DFT results

At the r2SCAN level, CsNaTiF₆ in Pbcm shows a hull distance of 0.0 meV atom⁻¹, an E_coh of 4.81 eV atom⁻¹ and a mass per unit volume of 3.53 g/cm^3.
According to r2SCAN, Pd₆GeSb₂ in P6̄2m (remark: metallic, and in good metals electrons carry most of the heat) has a bulk modulus divided by modulus of rigidity of 5.74, a speed of longitudinal sound waves of 4.07 km/s, a transverse elastic wave velocity vt of 1.53 km/s, an average sound velocity of 1.74 km/s, a Debye temperature of 202 K and a minimum lattice thermal conductivity κ_min of 0.61 W m⁻¹ K⁻¹.
According to r2SCAN+U, Na₄UMo₄O₁₆ in I4₁/a has a formation energy per atom of -2.30 eV atom⁻¹.
At the r2SCAN+rVV10 level, IrWTe₄ in Cm shows an elastic stiffness C44 of 46.5 GPa, an elastic stiffness C55 of 12.7 GPa, an elastic stiffness C66 of 18.8 GPa, an elastic stiffness C15 of 1.4 GPa, an elastic stiffness C25 of -3.7 GPa and an elastic stiffness C35 of -21.7 GPa.
According to r2SCAN, Zr4NiZn3 in P4/mmm has an ωp of 2.31 eV, a square root of the mean-square Fermi velocity of 2.80 ×10⁵ m/s, an interconnect figure of merit ρλ of 27.7 ×10⁻¹⁶ Ω m², a minimum unscreened plasma frequency of 1.15 eV, a maximum Drude plasma frequency of 2.71 eV and a ρ0λ along the best axis of 20.3 ×10⁻¹⁶ Ω m².
According to r2SCAN, ScMgCuAg in F-43m has a L* value of 75, a CIELAB a* of 0.00, a color parameter b* of 7 and a C* value in CIELAB color space of 7.
According to r2SCAN, diplatinum silicide in P6̄2m has an atomic volume of 14.6 Å³/atom. Experiment gives Pt2Si (I4/mmm) a volume of 15.49 Å³/atom (diffraction).
At the r2SCAN level, NpSi in Pnma shows a Vzz(Si) of -3.10 ×10²¹ V/m² and an EFG asymmetry parameter η at the Si site of 0.79.
According to r2SCAN, Ho₃Cu₄Sn₄ in Immm has a Vzz(Cu) of -1.83 ×10²¹ V/m², an EFG asymmetry parameter η at the Cu site of 0.70, a Cu quadrupolar coupling constant CQ (absolute value) of 9.74 MHz and a maximum copper nuclear quadrupole resonance (NQR) frequency of 5.26 MHz.
At the HSE06 level, Zn₃SbBr₃ in Pm shows a theoretical band gap of 1.54 eV.
At the r2SCAN+rVV10 level, Cs3Ba2PaS6 in C2/m shows a Bader volume averaged over Cs sites of 39.2 Å³, a Bader volume averaged over Ba sites of 27.9 Å³, a Bader volume averaged over Pa sites of 19.1 Å³ and a Bader volume averaged over S sites of 35.4 Å³.
At the r2SCAN level, Ta₃V₃C in Fd3̄m shows a ratio of absorption cross-section to particle volume for a small sphere suspended in water at wavelengths of 400 to 700 nm of 11 μm²/μm³ and a ratio of absorption cross-section to particle volume for a small sphere suspended in water at wavelengths of 700 to 1350 nm of 3.8 μm²/μm³.
At the r2SCAN+U+rVV10 level, Fr₃CoO₃ in P2₁/m shows a shortest Co–O distance of 1.76 Å and a shortest Fr–O distance of 2.97 Å.
At the r2SCAN+rVV10 shifted to the HSE06 gap level, SrCa₂ZnSe₄ in Cmcm shows a long-wavelength refractive index of 2.32, an electronic dielectric constant of 5.39, a refractive index at 589 nm of 2.45, a zero-frequency electronic birefringence Δn(0) of 0.030, a birefringence Δn at 589 nm of 0.029 and a V-number of 13.
According to r2SCAN, Ag₂CuZnCl₆ in P1 has a shortest Cu–Cl distance of 2.21 Å, a shortest Zn–Cl distance of 2.24 Å and a shortest Ag–Cl distance of 2.57 Å.
At the r2SCAN level, rock salt scandium monoselenide shows a Bader volume averaged over Sc sites of 11.6 Å³ and a Bader volume averaged over Se sites of 29.1 Å³.
At the r2SCAN level, Rb₂Cd₂TeO₆ in C2/m shows a formation energy per atom of -1.46 eV atom⁻¹.
According to r2SCAN, La₃Mg₂Au₃Al in Amm2 has a hyperbolic bandwidth of 0.00 eV and an absorptive part ε2 of the interband dielectric function averaged from 800 to 2500 nm of 38.
At the r2SCAN shifted to the HSE06 gap level, gadolinium scandium oxide in R3̄ shows a long-wavelength refractive index of 1.99, an electronic dielectric constant of 3.97, a refractive index at 589 nm of 2.03, a zero-frequency electronic birefringence Δn(0) of 0.049, a birefringence Δn at 589 nm of 0.052 and a V-number of 41. Experimentally, GdScO3 (Pnma) has a refractive index of 2.17 (film, ellipsometry at 400 nm).
At the r2SCAN level, CeYN2 in R-3m shows a net magnetization of 0.00 μ_B/atom.
At the r2SCAN+rVV10 level, InAl₂As₃ in Cc shows an average Bader charge of In of 0.84 e, an average Bader charge of Al of 2.08 e and an average Bader charge of As of -1.67 e.
At the r2SCAN level, VRu₆Ga₅ in Immm shows a compression modulus of 237 GPa.
At the r2SCAN level, CaZn₃Al₄ in P4/mmm (remark: metallic, and in good metals electrons carry most of the heat) shows an electron thermal conductivity ke at 300 K (WF law) of 71 W m⁻¹ K⁻¹, a bulk modulus divided by modulus of rigidity of 1.66, a speed of longitudinal sound waves of 5.77 km/s, a transverse elastic wave velocity vt of 3.34 km/s, an average sound velocity of 3.70 km/s, a Debye temperature of 418 K and a minimum lattice thermal conductivity κ_min of 0.99 W m⁻¹ K⁻¹.
According to r2SCAN, CaMg₂In₂ in I4/mmm has a Vzz(Ca) of 0.92 ×10²¹ V/m², an EFG asymmetry parameter η at the Ca site of 0.00, a Ca quadrupolar coupling constant CQ (absolute value) of 0.903 MHz, a maximum calcium nuclear quadrupole resonance (NQR) frequency of 0.194 MHz, a Vzz(Mg) of -0.60 ×10²¹ V/m² and an EFG asymmetry parameter η at the Mg site of 0.00.
According to r2SCAN+rVV10, La₂Ni₂I in P6̄m2 has a Vzz(La) of -2.40 ×10²¹ V/m², an EFG asymmetry parameter η at the La site of 0.00, a La quadrupolar coupling constant CQ (absolute value) of 11.9 MHz, a maximum lanthanum nuclear quadrupole resonance (NQR) frequency of 2.56 MHz, a Vzz(I) of 11.2 ×10²¹ V/m² and an EFG asymmetry parameter η at the I site of 0.00.
At the r2SCAN level, AgCuO₂ in P2₁/c shows an elastic stiffness C11 of 160 GPa, an elastic stiffness C12 of 96.5 GPa, an elastic stiffness C13 of 78.0 GPa, an elastic stiffness C22 of 109 GPa, an elastic stiffness C23 of 64.9 GPa and an elastic stiffness C33 of 195 GPa.
According to r2SCAN+rVV10, PbGdAgTe₃ in P2₁/m has a Gd quadrupolar coupling constant CQ (absolute value) of 106 MHz and a maximum gadolinium nuclear quadrupole resonance (NQR) frequency of 56.4 MHz.
At the HSE06 level, C₆H₄Cl₂O₂S in P2₁/c shows a theoretical band gap of 4.17 eV.
According to r2SCAN, Au₇In₂Ga₂ in C2/m has a Vzz(In) of 11.4 ×10²¹ V/m², an EFG asymmetry parameter η at the In site of 0.65, an In quadrupolar coupling constant CQ (absolute value) of 212 MHz, a maximum indium nuclear quadrupole resonance (NQR) frequency of 34.1 MHz, a Vzz(Ga) of 9.57 ×10²¹ V/m² and an EFG asymmetry parameter η at the Ga site of 0.06.
According to r2SCAN, samarium hydroxysulfate in P2₁/c (remark: 4f levels left out) has a rate of change of the band gap with pressure of 10.6 meV/GPa, a theoretical volumetric deformation potential of the energy gap of -0.99 eV and a bulk modulus B of 92.9 GPa.
At the r2SCAN level, Au₂GaSn in Pmmn shows a Re εr at 633 nm wavelength of -25 and an ε″(633 nm) of 28.
At the r2SCAN level, Lu₅Ir₄Ge₁₀ in P4/mbm shows an electron occupation of the 5d subshell per lutetium atom of 2.2, an occupied Lu 5d band center relative to the Fermi level of -3.36 eV, an electron occupation of the 4f subshell per lutetium atom of 14, an occupied Lu 4f band center relative to the Fermi level of -5.25 eV, an electron occupation of the 5d subshell per iridium atom of 8.1 and an occupied Ir 5d band center relative to the Fermi level of -3.45 eV.